Simulation summary

[DFT-LDA] Co5N8 (F-43m), with the lattice vectors of Co5O8: total magnetic moment per atom = 0.03 μB per atom
[r²SCAN+rVV10] VPtSi (P-62m) (remark: not the ground state): total magnetic moment per atom = 0.51 μB per atom
[r²SCAN+rVV10] CrTi3ZrN5 (I4mm), (001)-plane biaxial strain: -1.6%: total magnetic moment per atom = 0.23 μB per atom
[revTPSS] CdMnTe2 (Pmmm), +1.2% shear strain between [010] and [100]: total magnetic moment per atom = 0.00 μB per atom
[BLYP] VSSe, two-dimensional (2D) nanosheet: total magnetic moment per atom = 0.33 μB per atom
[DFT (PBEsol)] Hf3VO8 (Pmmm): total magnetic moment per atom = 0.08 μB per atom
[DFT-LDA] MgZn2-type ScFe2, (0001)-plane biaxial strain: -1%: total magnetic moment per atom = 0.63 μB per atom; vs measured: ScFe2 (P63/mmc): net moment = 0.773 μB/atom (at 4 K, from magnetisation isotherms, on a powder)
[DFT-LDA] VTe2, sheet (remark: doubtful): total magnetic moment per atom = 0.02 μB per atom
[DFT (PBEsol)] Os3Si (Fm-3m), on the lattice of Mo3Si (remark: doubtful): total magnetic moment per atom = 0.00 μB per atom
[DFT (PBEsol)] Co2Cu (P-3m1), (0001)-plane biaxial strain: +2%: total magnetic moment per atom = 1.07 μB per atom
[DFT (PBE)] Al2CoNi (P4/mmm): total magnetic moment per atom = 0.14 μB per atom
[DFT (PBE)] FeCoMn2 (F-43m), (111)-plane biaxial strain: +2%: total magnetic moment per atom = 1.71 μB per atom
[DFT (PBEsol)] Fe2Ni5 (R-3m), -0.75% biaxial strain in the (11-20) plane: total magnetic moment per atom = 1.12 μB per atom
[r²SCAN+rVV10] Co5Pd3Pb2Ge2 (Pmm2), at 4.5 GPa: total magnetic moment per atom = 0.55 μB per atom
[revPBE] Cs6CoZnCl10 (I-42m): total magnetic moment per atom = 0.17 μB per atom
[r2SCAN meta-GGA] FeV2O3F6 (C2): total magnetic moment per atom = 0.33 μB per atom